Computed values

[DFT-PBE] Sn2GeSi5 (Cm): formation enthalpy = 0.13 eV atom⁻¹
[DFT-PBEsol] Na₃Li₃CdBr₈ (C2/m, No. 12), +1.5% biaxial strain parallel to (100), zero out-of-plane strain: conduction-band effective mass = 0.38 mₑ
[PBE+D3(BJ)] TaWS₂Se₂ (P3m1, No. 156), +0.75% strain applied along the [112̄0] axis: mean density of states in a window of roughly ±0.2 eV centred on EF = 0.427 states/eV per atom, strain energy = 0.565 meV/atom, longitudinal stress in uniaxial tension (+) or compression (−) = 1.354 GPa
[DFT-r2SCAN] Hf₄ZrSe₁₀, 2D sheet, biaxially strained in plane by +2.4%: ⟨dNN⟩ = 2.690 Å, thickness between the outermost atoms = 3.034 Å, minimum distance from Hf to its nearest neighbors = 2.687 Å, longest Hf bond length in the first coordination shell = 2.693 Å
[DFT-PBEsol] wurtzite GaN, +1% strain applied along the [0001] axis (remark: without LO-TO splitting): highest optical phonon frequency at Γ = 668 1/cm [lab value: unstrained GaN (P63mc): highest zone-centre phonon = 692 cm⁻¹ (300 K, inelastic x-ray scattering)]
[DFT (LDA)] CrTaTe₄ (P2/m, No. 10): net spin moment = 0.41 μB per atom
[optB88-vdW] ZrVSi₂ (Pmmm, No. 47) (remark: doubtful: it includes the strain energy of another functional's geometry): formation enthalpy = -0.24 eV atom⁻¹
[DFT-PBEsol] InSb (Pmmn): average volume per atom = 27.1 Å³ per atom [lab value: InSb (F-43m): volume = 33.98 Å³/atom (diffraction)]
[DFT-PBEsol] Ni2NBr (P-4m2): volumetric mass density = 6.036 g/cm^3, ⟨dNN⟩ = 1.993 Å, unit-cell edge length a = 3.220 Å, cell length c = 5.606 Å, average distance from the Br site to its 4 nearest neighbors = 2.559 Å
[SCAN] PtPdSi2 (Pmn21), -3% uniaxial strain along [100]: mean density of states in a window of roughly ±0.2 eV centred on EF = 0.268 states/eV per atom
[PET-OMat-S+D3(BJ) (machine-learned potential)] Al₃P₂As (Imm2, No. 44): Debye temperature from elastic wave velocities = 469.9 K
[DFT-PBE] In3GaP4 (Cm): average volume per atom = 25.0 Å³ per atom
[PET-OMat-S (machine-learned potential)] Mn₂NbMoO₈ (Pm, No. 6): average volume per atom = 11.6 Å³ per atom
[PET-OMat-S (machine-learned potential)] CrFeAl2Ge2 (P-4m2), +3% biaxial strain in the (100) plane, other dimensions held: strain energy = 21.73 meV/atom, avg. in-plane stress (+ = tension) = 7.069 GPa
[DFT-PBEsol] HfNb₃Si₄ (Pm, No. 6): formation enthalpy = -0.70 eV atom⁻¹
[PET-OMat-S (machine-learned potential)] α-quartz SiO₂, (0001) in-plane biaxial strain of -3%: strain energy = 7.379 meV/atom, avg. in-plane stress (+ = tension) = -3.015 GPa
[DFT-PBEsol] MoSiC₂ (P4̄m2, No. 115), +3% biaxial strain parallel to (001), zero out-of-plane strain: ⟨dNN⟩ = 1.976 Å, minimum distance from Mo to its nearest neighbors = 2.051 Å, longest Mo bond length in the first coordination shell = 2.051 Å
[PET-OMat-S (machine-learned potential)] CdZn5Sb4 (P-42m): average volume per atom = 27.1 Å³ per atom
[DFT-PBEsol] Hg₄SeTe₂S (P1, No. 1): volumetric mass density = 7.877 g/cm^3, ⟨dNN⟩ = 2.649 Å, unit-cell edge length a = 7.664 Å, unit-cell parameter b = 7.669 Å, cell length c = 8.885 Å
[Tersoff (force field)] Ge₃Si (P4̄m2, No. 115), -1.5% strain applied along the [100] axis: average volume per atom = 21.7 Å³ per atom
[DFT-PBE] Li₂PdI₆ (I4/mmm, No. 139) (remark: without LO-TO splitting): highest optical phonon frequency at Γ = 198 1/cm
[DFT-PBE] ZrW₃Si₄ (Pmm2, No. 25): mean density of states in a window of roughly ±0.2 eV centred on EF = 0.420 states/eV per atom
[DFT-PBEsol] KMnAs (P4/nmm, No. 129): K0 = 23 GPa
[DFT-PBEsol] Bi₂OSe₂, 2D sheet: ionization potential (IP) = 5.35 eV
[DFT-PBE] HgZn2PSb (P4mm): unit-cell edge length a = 3.897 Å, cell length c = 8.333 Å, volumetric mass density = 6.352 g/cm^3, ⟨dNN⟩ = 2.645 Å
[DFT (LDA)] wurtzite CdSe (P6₃mc, No. 186), external pressure of 6 GPa: average volume per atom = 25.0 Å³ per atom [lab value: CdSe (P63mc) at ambient pressure: volume = 28.05 Å³/atom (diffraction)]
[rVV10] PbZnSe₂ (P6₃mc, No. 186) (remark: without LO-TO splitting): highest optical phonon frequency at Γ = 218 1/cm
[DFT-PBE] Sn2GeTe3 (P-3m1), +1% uniaxial strain along [0001]: average volume per atom = 30.8 Å³ per atom
[DFT-PBEsol] BaAg2ZrTe4 (Cmm2), +3% uniaxial strain along [100]: strain energy = 1.927 meV/atom, longitudinal stress in uniaxial tension (+) or compression (−) = 0.624 GPa
[DFT (LDA)] Cs₂SnBr₆ (Fm3̄m, No. 225), constrained to the Cs₂SnI₆ lattice: calculated Eg (direct) = 1.476 eV
[DFT-PBE] Ba₂MnMoO₆ (Fm3̄m, No. 225), external pressure of 4.5 GPa: mean density of states in a window of roughly ±0.2 eV centred on EF = 0.343 states/eV per atom, spin polarization around the Fermi energy = 9.26 %, largest on-site spin moment = 3.702 Bohr magnetons [lab value: Ba2MnMoO6 (cubic rock-salt-ordered double perovskite, Fm-3m) at ambient pressure: ordered moment = 4.04 μB (powder, for Mn, neutron diffraction)]
[PET-OMAD-S+D3(BJ) (machine-learned potential)] LiScS2 (R-3m), -2% biaxial strain in the (0001) plane: strain energy = 6.436 meV/atom, avg. in-plane stress (+ = tension) = -3.233 GPa